Simulation summary

[DFT-PBEsol] Mg4CePtAg2 [R-3m]: formation energy = -0.22 eV/atom
[DFT (LDA)] WMoSi4 [P2] (remark: doubtful: it includes the strain energy of another functional's geometry): formation energy = -0.47 eV/atom
[DFT-PBEsol] Na2Mn3VO8 [R-3m]: lattice constant a = 5.942 Å, lattice constant c = 14.69 Å, density = 4.322 g/cm³, mean distance to the nearest neighbour = 1.970 Å
[PBE+D3(BJ)] VReS2Se2 [P3m1]: volume = 17.5 Å³/atom
[GW (G₀W₀@PBEsol)] rhombohedral barium titanate [R3m], ε_biax = +2% in the (0001) plane: calculated band gap = 4.46 eV; vs experiment: unstrained BaTiO3 (tetragonal, P4mm): band gap 3.3 eV
[DFT (LDA)] SnC7 [P-43m] (remark: without LO-TO splitting): highest zone-center phonon frequency = 1184 cm-1
[rev-vdW-DF2] Ge2Sc2Te5 [P-3m1], uniaxial ε_[0001] = +1.5%, ε⊥ = 0: calculated band gap = 0.67 eV
[PET-OMat-S (machine-learned potential)] Fe5Co6Pt2Ni [P4mm]: elastic constant C44 = 120.5 GPa
[PET-OMat-S (machine-learned potential)] TiTaRuPt [Pmmm]: shear modulus (Hill average) = 73.85 GPa, Young's modulus (Hill average) = 199.0 GPa, Poisson's ratio (Hill average) = 0.347, longitudinal speed of sound in a polycrystal = 4.775 km/s, transverse speed of sound in a polycrystal = 2.310 km/s, elastic Debye temperature = 308.4 K
[DFT-PBEsol] MoTiCr2N4 [P2/m]: mean distance from the Mo site to its 6 nearest neighbours = 2.137 Å
[DFT-PBEsol] AlAsO4 (aluminum arsenate) [I-4], ε_biax = -1.6% in the (001) plane: volume = 16.2 Å³/atom; vs experiment: unstrained AlAsO4 (P3121): volume 13.61 Å³/atom (173 K, diffraction)
[DFT (LDA)] MgCdSe2 [P3m1] (remark: without LO-TO splitting): highest zone-center phonon frequency = 289 cm-1
[DFT-PBEsol] Ba3HfTi2O9 [P4/mmm]: lattice constant a = 4.057 Å, lattice constant c = 12.07 Å, density = 6.938 g/cm³, mean distance to the nearest neighbour = 2.163 Å, shortest distance from Ti to its first shell of neighbours = 1.951 Å, longest distance from Ti to its first shell of neighbours = 2.028 Å
[DFT-PBEsol] SnGe2Si3N8 [C2] (remark: without LO-TO splitting): highest zone-center phonon frequency = 940 cm-1
[PBE+D3(BJ)] CaBiS2F [P4/nmm]: formation energy = -1.89 eV/atom
[SevenNet-l3i5 (machine-learned potential)] HfZrCN [P2/m], P2/m order with 25% unlike pairs: shear modulus (Hill average) = 132.9 GPa, Young's modulus (Hill average) = 335.0 GPa, Poisson's ratio (Hill average) = 0.260, longitudinal speed of sound in a polycrystal = 6.444 km/s, transverse speed of sound in a polycrystal = 3.669 km/s, elastic Debye temperature = 524.1 K
[DFT-r2SCAN] TaWC2 [Pmm2], +2% biaxial strain in the (001) plane: lattice constant a = 2.914 Å, lattice constant b = 3.039 Å, lattice constant c = 5.096 Å, density = 14.31 g/cm³, mean distance to the nearest neighbour = 2.237 Å, shortest distance from C to its first shell of neighbours = 2.208 Å
[DFT-PBEsol] TlGaBi2 [P4/mmm], in the unit cell of TlInBi2: density of states within about 0.2 eV of the Fermi level = 0.466 states/eV per atom
[DFT-PBEsol] Sc2InAlN4 [Pmmm], under 5 GPa: longest distance from Sc to its first shell of neighbours = 2.222 Å, change in volume = -2.258 %
[r²SCAN+rVV10] MoReS2Te2 [Imm2], (001) biaxial strain, ε∥ = +2.4%, ε⊥ = 0: density of states within about 0.4 eV of the Fermi level = 0.432 states/eV per atom
[DFT-r2SCAN] Hf3Al3C5 [P63/mmc], (10-10) biaxial strain, ε∥ = +2%, ε⊥ = 0: density of states within about 0.4 eV of the Fermi level = 0.078 states/eV per atom, energy relative to the unstrained cell = 14.64 meV/atom, mean in-plane stress, positive in tension = 9.562 GPa
[MACE-MPA-0 (machine-learned potential)] Zr4CoCu [I422]: bulk modulus = 112 GPa
[r²SCAN+rVV10] PtS2 [P-3m1], +3% uniaxial strain along [1-100] (remark: doubtful: it relaxed to a cell whose proportions differ from the given one's by over 8%): lowest optical phonon at the zone centre (negative if imaginary) = 292.5 cm⁻¹
[SevenNet-0 (machine-learned potential)] AgAuSe [Cmcm]: volume = 23.7 Å³/atom
[DFT-PBE] 3R-LiTiS2 [R-3m]: density of states within about 0.2 eV of the Fermi level = 0.550 states/eV per atom, mean Fermi velocity = 3.415 10⁵ m/s
[DFT-PBE] CsPbClI2 [Pmmm], under 1 GPa: longest distance from Pb to its first shell of neighbours = 2.795 Å, change in volume = -5.804 %
[DFT-PBE] BSb (boron antimonide) [F-43m]: calculated smallest direct gap = 2.509 eV
[DFT (LDA)] CdSc2O4 [Fd-3m]: mean electron effective mass = 0.35 m_e
[DFT-PBE] Nb4P2O [P-6m2], in the unit cell of V4P2O: density of states within about 0.2 eV of the Fermi level = 0.652 states/eV per atom
[HSE06@PBE] SnSiO3, isolated sheet: electron affinity = 1.63 eV
[DFT-PBEsol] CoNi3Si8 [Pmmm], under 10 GPa: lattice constant a = 3.731 Å, lattice constant b = 5.232 Å, lattice constant c = 7.462 Å, density = 5.242 g/cm³, mean distance to the nearest neighbour = 2.264 Å, shortest distance from Co to its first shell of neighbours = 2.255 Å
[DFT-PBEsol] MgZnSi2O6 [Cm], ε_biax = +0.5% in the (100) plane: longest distance from Mg to its first shell of neighbours = 2.268 Å, strain normal to the (100) plane = -0.712 %